DFT results

Sr2SiN2Cl2 [C2/m, #12] was studied in r²SCAN+rVV10, where its calculated smallest direct gap equals 3.585 eV.
Within HSE06@PBE, ordered Ga0.5Al0.5N [P4/mmm, #123] is found to have a calculated smallest direct gap of 3.446 eV.
zincblende cadmium telluride [F-43m, #216] was studied in GW (G₀W₀@PBE), where its calculated smallest direct gap equals 1.326 eV. Experimentally, CdTe (F-43m) has a band gap of 1.5 eV (bulk).
HfSSe [P3m1] (+2% uniaxial strain along [11-20]) was studied in GW (G₀W₀@PBE), where its calculated smallest direct gap equals 2.383 eV.
InGaS2 [P-6m2] was studied in HSE06@PBE, where its calculated smallest direct gap equals 1.811 eV.
PbSb2O6-type calcium metaantimonate [P-31m, #162] was studied in HSEsol, where its calculated smallest direct gap equals 4.738 eV.
rubidium fluoride (RbF) [F-43m, #216] was studied in PBE0, where its calculated smallest direct gap equals 7.561 eV. In the lab, RbF (Fm-3m) shows an optical gap of 9.5 eV (lowest absorption peak).
Within HSE06@PBE, Li2SbNbO6 [R-3, #148] (uniaxial strain ε = +1.5% along [0001]) is found to have a calculated smallest direct gap of 5.168 eV.
Pb2CuO2Br [R-3m, #166] was studied in revTPSS, where its calculated smallest direct gap equals 1.802 eV.
Within B3LYP, HfTiO4 [C2] is found to have a calculated smallest direct gap of 4.627 eV.
ordered Mg0.5Zn0.5O [P-4m2, #115] (sheared by +4.5% between the [100] and [001] axes) was studied in GW (G₀W₀@PBE), where its calculated smallest direct gap equals 3.515 eV. Measurements on Mg0.5Zn0.5O (alloy, P63mc) find a band gap of 4.5 eV (film).
Within r²SCANh, Sc2InN3 [P-3m1, #164] is found to have a calculated smallest direct gap of 3.257 eV.
Within GW (G₀W₀@PBE), KMgSb [P4/nmm] is found to have a calculated smallest direct gap of 2.177 eV.
laffittite (AgHgAsS3) ((010)-plane biaxial strain: +0.8%) was studied in HSE06@PBE, where its calculated smallest direct gap equals 2.322 eV. Experimentally, unstrained AgHgAsS3 (Cc) has an optical gap of 1.9 eV (at an unstated temperature).
InAl5N6 [P3m1, #156] (at a pressure of 20 GPa) was studied in GW (G₀W₀@PBE), where its calculated smallest direct gap equals 2.919 eV.
BiSb3Se4Te2 [Pm] was studied in GW (G₀W₀@PBE), where its calculated smallest direct gap equals 0.421 eV.